First-principles data

Ba4FeCrO4(CO3)2 [No. 1] was studied in r²SCAN+U+rVV10, where its computed band gap equals 2.4 eV.

AgSbSe2 [No. 166] was studied in HSE06 hybrid DFT, where its computed band gap equals 0.2 eV. As measured, AgSbSe2 (Fm-3m) has a band gap of 0.58 eV (298 K).

SnS [No. 40] was studied in HSE06 hybrid DFT, where its computed band gap equals 0.7 eV. In the lab, SnS (orthorhombic, Pnma) shows a band gap of 1.08 eV (single crystal, 300 K, indirect, optical absorption).

Within r2SCAN meta-GGA, CaCuFe2O5 [No. 11] is found to have a computed band gap of 0.8 eV.

Within r²SCAN+rVV10, KVOF3 [No. 36] is found to have a computed band gap of 2.0 eV.

In2TiBr6 [No. 148] was studied in HSE06 hybrid DFT, where its computed band gap equals 1.6 eV.

Rb3BP2 [C2/c] was studied in HSE06 hybrid DFT, where its computed band gap equals 2.4 eV.

Sr(IO3)2 [No. 147] was studied in HSE06 hybrid DFT, where its computed band gap equals 5.2 eV.

CeHgV2O8 [No. 119] was studied in r2SCAN meta-GGA, where its computed band gap equals 1.9 eV.

Within HSE06 hybrid DFT, NaPSeS2 [P21] is found to have a computed band gap of 3.4 eV.

BiCuSCl2 [No. 63] was studied in GGA-PBE, where its computed band gap equals 0.6 eV. Experiment gives it a band gap of 1.44 eV (polycrystal, optical transmission).

NaCu2VO4 [No. 121] (without spin polarization) was studied in r2SCAN meta-GGA, where its computed band gap equals 1.0 eV.

PbPtSe [No. 29] was studied in HSE06 hybrid DFT, where its computed band gap equals 0.0 eV.

CsAuF3 [No. 139] was studied in HSE06 hybrid DFT, where its computed band gap equals 1.5 eV.

Within r2SCAN meta-GGA, La2TiO4 [I4/mmm] is found to have a computed band gap of 0.0 eV.

BiBO3 [No. 182] was studied in HSE06+D3, where its computed band gap equals 3.8 eV.